DFT results

Compound & Symmetry & System & experiment & Theory & Remark & Result \\
\hline
MgZnGa$_{2}$Al$_{2}$O$_{8}$ & Imm2, orthorhombic & neutral oxygen vacancy (next to 2 Al, 1 Ga and 1 Mg), simulation box of 28 atoms & - & hybrid DFT (HSE06) & - & computed widest gap near the Fermi level 3.533 eV; computed gap between filled and empty levels 3.533 eV \\
barium lanthanum zinc oxide BaLa$_{2}$ZnO$_{5}$ & I4/mcm, tetragonal & - & optical gap 4.7 eV (roughly, from a Tauc plot for an indirect gap, at an unstated temperature, by diffuse reflectance, on a powder) & PBEsol+D3 & - & computed widest gap near the Fermi level 3.129 eV; computed gap between filled and empty levels 3.129 eV \\
ilmenite-type ZnSnO3 & R-3 & Cu substituting for Sn, 1 in 8 & undoped ZnSnO3 (R-3): band gap 3.7 eV (powder, optical absorption) & vdW-DF-C09 & - & computed widest gap near the Fermi level 0.861 eV; computed gap between filled and empty levels 0.000 eV \\
HgZn3O4 & Pmn21 & - & - & HISS & doubtful & computed widest gap near the Fermi level 2.008 eV \\
Ag$_{2}$CdSiS$_{4}$ & Pmn2$_{1}$, orthorhombic & niobium incorporated on the cadmium sublattice, 1 out of 4 & undoped Ag2CdSiS4 (Pmn21): band gap 2.56 eV (powder, diffuse reflectance) & DFT-PBEsol & - & computed widest gap near the Fermi level 1.056 eV; computed gap between filled and empty levels 0.020 eV \\
scandium silver chromium oxide ScAgCr$_{2}$O$_{8}$ & I$\bar{4}$m2, tetragonal & vanadium incorporated on the chromium sublattice (site 2 of 2), 1 out of 6 & - & hybrid DFT (HSE06) & - & computed widest gap near the Fermi level 1.165 eV; computed gap between filled and empty levels 0.040 eV; net spin moment of the cell 1 μB; largest spin moment on one atom 0.317 μB \\
IrGaS & Pmn21 & - & - & DFT (r2SCAN) & - & computed widest gap near the Fermi level 0.846 eV; computed gap between filled and empty levels 0.846 eV \\
strontium tin sulfide SrSnS$_{3}$ & Cmcm, orthorhombic & - & - & hybrid DFT (HSE06) & - & computed widest gap near the Fermi level 1.142 eV; computed gap between filled and empty levels 1.142 eV \\
Al8PAs3Sb4 & Pm & - & - & HSEsol & - & computed widest gap near the Fermi level 1.223 eV; computed gap between filled and empty levels 1.223 eV \\
In$_{7}$GaP$_{5}$As$_{3}$ & P3m1, trigonal & neutral phosphorus vacancy (site 3 of 5), simulation box of 48 atoms & - & M05 & doubtful & computed widest gap near the Fermi level 0.323 eV; net spin moment of the cell 1 μB \\
2H-copper aluminum oxide & - & - & - & DFT (LDA) & - & computed widest gap near the Fermi level 2.013 eV; computed gap between filled and empty levels 2.013 eV \\
MgC$_{2}$ (magnesium acetylide) & P4$_{2}$/mnm, tetragonal & niobium incorporated on the magnesium sublattice, 1 out of 16 & - & hybrid DFT (HSE06) & - & computed widest gap near the Fermi level 1.874 eV; computed gap between filled and empty levels 1.075 eV; net spin moment of the cell 1 μB \\
zinc silicate-II & - & - & Zn2SiO4 (willemite, R-3): band gap 5.4 eV & DD-r2SCANH & - & computed widest gap near the Fermi level 6.378 eV; computed gap between filled and empty levels 6.378 eV \\
Cd4Zn4Se7Te & Pm & Au substituting for Zn (site 4 of 4), 1 in 8 & - & DFT (r2SCAN) & doubtful: the moment doesn't fit the electron count, so bands are partly filled on this k-mesh & computed widest gap near the Fermi level 0.806 eV; computed gap between filled and empty levels 0.000 eV \\
CdZn$_{7}$S$_{6}$Se$_{2}$ & P1, triclinic & arsenic incorporated on the selenium sublattice (next to 4 Zn), 1 out of 4 & - & hybrid DFT (HSE06) & - & computed widest gap near the Fermi level 1.791 eV; computed gap between filled and empty levels 0.000 eV \\
Al$_{3}$PAsSb & C222, orthorhombic & - & - & mBEEF & - & computed widest gap near the Fermi level 1.474 eV; computed gap between filled and empty levels 1.474 eV \\
K$_{2}$CdP$_{2}$O$_{7}$ & C2/c, monoclinic & sulfur incorporated on the oxygen sublattice (site 3 of 4), 1 out of 14 & - & GW (G0W0 from r2SCAN) & - & computed widest gap near the Fermi level 5.514 eV; computed gap between filled and empty levels 5.514 eV \\
calcium gallium oxide CaGa$_{4}$O$_{7}$ & C2/c, monoclinic & palladium incorporated on the gallium sublattice (site 1 of 2), 12.5% Pd-doped & - & DFT-PBEsol & doubtful & computed widest gap near the Fermi level 0.830 eV \\
ScAgTe2 & P2/m & - & - & hybrid DFT (HSE06) & - & computed widest gap near the Fermi level 0.892 eV; computed gap between filled and empty levels 0.892 eV \\
SnSSe & R3m & neutral Se vacancy (site 1 of 2), 24-atom cell & SnSSe (alloy, P-3m1): band gap 1.59 eV (nanostructure, diffuse reflectance) & GW (G0W0 from PBEsol) & - & computed widest gap near the Fermi level 0.978 eV; computed gap between filled and empty levels 0.978 eV \\
double perovskite MgLa$_{2}$TiO$_{6}$ & - & carbon incorporated on the oxygen sublattice (site 3 of 3), 1 out of 24 & - & hybrid DFT (HSE06) & - & computed widest gap near the Fermi level 2.023 eV; computed gap between filled and empty levels 2.023 eV; net spin moment of the cell 2 μB; largest spin moment on one atom 1.085 μB \\
La$_{3}$SbO$_{3}$ & C2/m, monoclinic & - & - & DFT (LDA) & - & computed widest gap near the Fermi level 0.655 eV; computed gap between filled and empty levels 0.655 eV \\
Sr$_{3}$GeO$_{5}$ & I4/mcm, tetragonal & indium incorporated on the germanium sublattice, 1 out of 4 & - & hybrid DFT (HSE06) & - & computed widest gap near the Fermi level 3.712 eV; computed gap between filled and empty levels 0.000 eV; net spin moment of the cell 1 μB; largest spin moment on one atom 0.250 μB \\
KNaWO$_{2}$F$_{4}$ & P4/nmm, tetragonal & - & - & DD-RSH-CAM & - & computed widest gap near the Fermi level 7.485 eV; computed gap between filled and empty levels 7.485 eV \\